{"compound": "KLaHf2O6", "space_group": "Pmm2", "method": "mBJ", "calculated energy band gap [eV]": 3.76}
{"compound": "Mg5Hg", "space_group": "P2/m", "method": "LAK", "calculated energy band gap [eV]": 0.00}
{"compound": "M'-yttrium tantalate", "space_group": "P2/c", "measured": "optical gap 5.1 eV (at an unstated temperature, from absorption and luminescence, on a powder)", "method": "BLYP", "calculated energy band gap [eV]": 3.93}
{"compound": "cubic BaZrO3", "space_group": "Pm-3m", "measured": "band gap 5.3 eV (cubic perovskite)", "method": "GW (G₀W₀@LDA)", "calculated energy band gap [eV]": 4.84}
{"compound": "CrPAs", "space_group": "C2/m", "method": "GGA-PBE", "calculated energy band gap [eV]": 0.00}
{"compound": "MgGaB2C2", "space_group": "Pmm2", "method": "revTPSS", "calculated energy band gap [eV]": 0.00}
{"compound": "Ga3P2As", "space_group": "P3m1", "system": "at 6 gigapascals", "method": "HSE06@PBE", "calculated energy band gap [eV]": 1.88}
{"compound": "La3FeAl2O9", "space_group": "P4/mmm", "system": "at 4 gigapascals", "method": "DFT-LDA", "calculated energy band gap [eV]": 0.00}
{"compound": "Ca2Ni6P5", "space_group": "I4/mmm", "system": "at 2 GPa", "method": "GGA-PBEsol", "calculated energy band gap [eV]": 0.00}
{"compound": "Li2Cu3F6", "space_group": "C2/m", "method": "GGA-PBEsol", "calculated energy band gap [eV]": 0.00}
{"compound": "TaVO5", "space_group": "I4mm", "system": "at 6 gigapascals", "method": "GGA-PBEsol", "calculated energy band gap [eV]": 0.17}
{"compound": "Mn2ZrTiO6", "space_group": "R3", "method": "mBJ", "remark": "not the ground state", "calculated energy band gap [eV]": 1.35}
{"compound": "rutile GeO2", "space_group": "P42/mnm", "measured": "band gap 4.68 eV (rutile, 10 K, optical absorption)", "method": "GGA-PBEsol", "calculated energy band gap [eV]": 1.87}
{"compound": "WMoSe4", "space_group": "P-6m2", "system": "-0.75% biaxial strain in the (0001) plane", "measured": "Mo0.5W0.5Se2 (monolayer, P63/mmc): optical gap 1.65 eV (monolayer, 12 K, photoluminescence)", "method": "HSE06@PBE", "calculated energy band gap [eV]": 1.22}
{"compound": "Co2ZnSn", "space_group": "P4/mmm", "system": "(100)-layered antiferromagnetic order", "method": "GGA-PBEsol", "calculated energy band gap [eV]": 0.00}
{"compound": "MgZn2O3", "space_group": "Imm2", "measured": "MgZn2O3 (alloy, P63mc): band gap 3.99 eV (film, optical transmission)", "method": "HSE06@PBE", "calculated energy band gap [eV]": 3.26}
{"compound": "ScInAl2N4", "space_group": "P3m1", "system": "at 3 gigapascals", "method": "r²SCAN", "calculated energy band gap [eV]": 2.01}
{"compound": "ordered Pd2Ge0.25Si0.75", "space_group": "Pm", "method": "r²SCAN", "calculated energy band gap [eV]": 0.00}
{"compound": "rhombohedral tungsten disulfide", "system": "biaxially strained by -0.75% in the (0001) plane", "measured": "unstrained WS2 (3R, R3m): optical gap 2.07 eV", "method": "GW (G₀W₀@PBE)", "calculated energy band gap [eV]": 1.32}
{"compound": "Zn2GaIn3O8", "space_group": "R-3m", "method": "HSEsol", "calculated energy band gap [eV]": 2.97}
{"compound": "Ga2AlSb3", "space_group": "Imm2", "method": "HSE06@PBE", "calculated energy band gap [eV]": 1.14}
{"compound": "ScAlSi2O7", "space_group": "C2", "method": "GGA-PBE", "calculated energy band gap [eV]": 4.55}
{"compound": "double perovskite Ba2LiReO6", "method": "GGA-PBE", "calculated energy band gap [eV]": 1.95}
{"compound": "In3GaAl2N6", "space_group": "P3m1", "method": "DFT-LDA", "calculated energy band gap [eV]": 0.62}
{"compound": "MoSeTe", "system": "ultrathin sheet", "method": "DFT-LDA", "remark": "doubtful: the gap is so narrow that the bands may be crossed or inverted", "calculated energy band gap [eV]": 0.06}
{"compound": "SnSi3C4", "space_group": "R3m", "method": "GGA-PBEsol", "calculated energy band gap [eV]": 0.00}
{"compound": "ordered Nb0.5Ta0.5O2", "space_group": "Cmmm", "method": "PBE+U", "calculated energy band gap [eV]": 0.00}
{"compound": "Cd2TiSnO6", "space_group": "R3", "system": "biaxially strained by +1.6% in the (0001) plane", "method": "mBJ", "calculated energy band gap [eV]": 3.81}
{"compound": "Mo2SeS3", "space_group": "P3m1", "measured": "Mo2SeS3 (alloy, P63/mmc): optical gap 1.79 eV (1 layer, photoluminescence)", "method": "rev-vdW-DF2", "calculated energy band gap [eV]": 0.77}
{"compound": "10H-silicon carbide", "space_group": "P3m1", "system": "under uniaxial strain of +2% in the [1-100] direction, other dimensions fixed", "measured": "unstrained SiC (phase not stated): band gap 2.3 eV (298 K, one of two polymorphs)", "method": "GGA-PBE", "calculated energy band gap [eV]": 1.90}
{"compound": "GaAl2SbAs2", "space_group": "P3m1", "method": "PW91", "calculated energy band gap [eV]": 0.00}
{"compound": "ordered W0.5Mo0.5O3", "space_group": "Pm", "method": "GLLB-SC", "calculated energy band gap [eV]": 2.87}